Calculated properties

- hexagonal Mg6IrTl2 (P-62m): DFT-r2SCAN modulus of elasticity in shear 29 GPa, Young's modulus 73 GPa
- tetragonal LaRh2GeP (P4/nmm): DFT-r2SCAN bulk modulus B0 155 GPa
- trirutile ZnSb2O6: AMSET without the carriers' screening of phonons (r2SCAN's bands fitted to HSE06's, with spin-orbit coupling) AMSET electron drift mobility at T = 900 K 21 cm²/Vs, AMSET power factor at 900 K and optimal electron doping 2.8 μW/(cm K²), n-type Seebeck coefficient S (10¹⁹ cm⁻³, 900 K, AMSET) -254 uV/K, maximum figure of merit zT under electron doping at 900 K using an assumed lattice thermal conductivity 0.20, μe (AMSET, 900 K, second-best axis) 20 cm²/Vs, intrinsic electron–polar-phonon scattering rate at 900 K 287.9 per ps
- rhombohedral CaNi3 (R-3m): r2SCAN+rVV10 theoretical band gap Eg 0.00 eV; vs lab value: band gap 0 eV (a metal, no gap)
- rhombohedral CsTlO2 (R-3m): r2SCAN+rVV10 modulus of elasticity in shear 27 GPa, Young's modulus 74 GPa
- MnFe6Si (Cmmm): DFT-r2SCAN density 7.47 g/cc, E_compound − E_competing phases 84 meV/atom, atomisation energy per atom 4.54 eV per atom, electronic density of states at the Fermi level N(EF) 0.53 per eV per atom
- tetragonal ScNb4C4 (I4/m): DFT-r2SCAN bulk modulus B0 225 GPa
- orthorhombic Ba2Ag3Hg2 (Cmcm): DFT-r2SCAN vF (rms) 4.79 10⁵ m/s, ħω_p,a 3.13 eV, b-axis plasma energy ħω_p 2.70 eV, c-axis plasma frequency 3.73 eV
- Y3Te4 (R3m): vdW-DF-cx atomic volume 32.1 Å³/atom
- ZnAlSbTe (Pmn21): r2SCANh static dielectric constant 10.7
- MgTiN2 (I41/amd): G0W0@r2SCAN G0W0 onset of fast impact ionisation for electrons 6.14 eV, theoretical G0W0 quasiparticle gap used in the ionisation rate calculation 0.79 eV, hole energy at the onset of rapid impact ionization from G₀W₀ 4.2 eV, hot-electron lifetime 15 eV above the conduction band edge (G0W0) 0.81 fs
- tetragonal PrPd2O4 (I41/a): DFT-PBEsol modulus of elasticity in shear 46 GPa, Young's modulus 127 GPa